Calculated properties

crystal; symmetry; case; method; remark; calculated band gap [eV]; measured
Rb₂Li₂ZrTe₄; C222, No. 21; -; HSE06; -; 2.39; -
KTlI2; R-3m; at 6 GPa; vdW-DF-cx; doubtful: it relaxed to a cell whose proportions differ from the given one's by over 8%; 2.60; -
BaHfSb₂O₈; C2/m, No. 12; lattice parameters set to BaHfAs₂O₈ values; LAK; -; 3.20; -
C₄Cl₆; C2/m, No. 12; -; SCAN0; -; 6.55; -
Ba₂InSnAs; P2₁/m, No. 11; -; r2SCAN; doubtful: the gap is so narrow that the bands may be crossed or inverted; 0.06; -
C₂₈H₁₆N₂; C2/c, No. 15; at 3 GPa; HSE06+D3; -; 2.03; -
C₁₄H₈S₂; P2₁/c, No. 14; at 8 GPa; rVV10; doubtful: the cell isn't fully relaxed; 1.78; -
Mg₂CdSnSe₄; Pmm2, No. 25; -; r2SCAN; -; 0.00; -
MnNi₁₅; Pm-3m, No. 221; lattice parameters set to MnFe₁₅ values; PBEsol; -; 0.00; -
Cd₂Si₂PAs₃; C2, No. 5; P1 configuration, 67% heteroatomic pairs; RS-DDH; -; 1.42; -
WSnS₂Se₂; P-3m1, No. 164; -; PBEsol; -; 0.00; -
SmNiSi; I4₁md, No. 109; -; PBEsol; -; 0.00; -
MgCd₂Hg₂Te₅; Imm2, No. 44; biaxially strained by +1.5% in the (001) plane; GW (G0W0@r2SCAN); -; 0.94; -
ZrTeS₂; Pm, No. 6; -; HSE06+D3(BJ); doubtful; 0.46; -
Ag₂GeS₃; Cmc2₁, No. 36; biaxially strained by +0.8% in the (100) plane; evGW0@r2SCAN; -; 1.74; unstrained Ag2GeS3 (Cmc21): band gap 2.04 eV (powder, UV-vis diffuse reflectance)
RbKZnTe; F-43m, No. 216; -; HSE06; -; 2.28; -
BaSrScSbO₆; R3, No. 146; lattice parameters set to BaSrScBiO₆ values; GW (G0W0@r2SCAN); -; 5.50; -
magnesium gallate; Pnma, No. 62; -; HSE06; -; 4.84; -
Hf₃PAs; Cmcm, No. 63; -; optPBE-vdW; -; 0.00; -
BeCdZnSe₃; Imm2, No. 44; -; M06-SX; -; 2.68; -
ordered ZnSe₀.₈Te₀.₂; R3m, No. 160; -; HSE06; -; 1.48; -
Ga2Al3P5; Cm; +1.5% uniaxial strain along [100], other dimensions held; rSCAN; -; 1.89; -
Ba2MoO5; I4mm; -; HSE06; -; 4.70; -
KSrSiO₃F; P-6m2, No. 187; lattice parameters set to KSrCO₃F values; SCAN; -; 3.32; -
ordered Hf₀.₅Ti₀.₅Rh₃; P4/mmm, No. 123; -; HSE06; -; 0.00; -
Ba2HgSbBi; Cmc21; -0.75% biaxial strain in the (001) plane; PBEsol; -; 0.00; -
Nb2SbO7F; Cmmm; -1.5% biaxial strain in the (001) plane; r2SCAN; -; 2.31; -
InAl₃SbAs₃; Pmm2, No. 25; -; evGW0@r2SCAN; -; 1.70; -
Sc2IrNi2Pt; C2/c; +3.38% shear strain between [001] and [010]; vdW-DF-C09; -; 0.00; -
BeCd2SSe2; Cm; -; HSE06; -; 2.25; -
Hf₃MnCo₂; P-3m1, No. 164; -; PBEsol+DMFT; -; 0.00; -
ordered Hf₀.₂₅Zr₀.₇₅O₂; P1, No. 1; biaxially strained by -0.75% in the (001) plane; PBEsol; -; 3.93; -